Simulation summary

hexagonal Gd2O3 (P-3m1) (+0.8% uniaxial strain along [0001]) was studied in PBE, where its cell volume per atom equals 14.5 A^3/atom. In the lab, unstrained Gd2O3 (Ia-3) shows a volume of 15.70 Å³/atom (diffraction).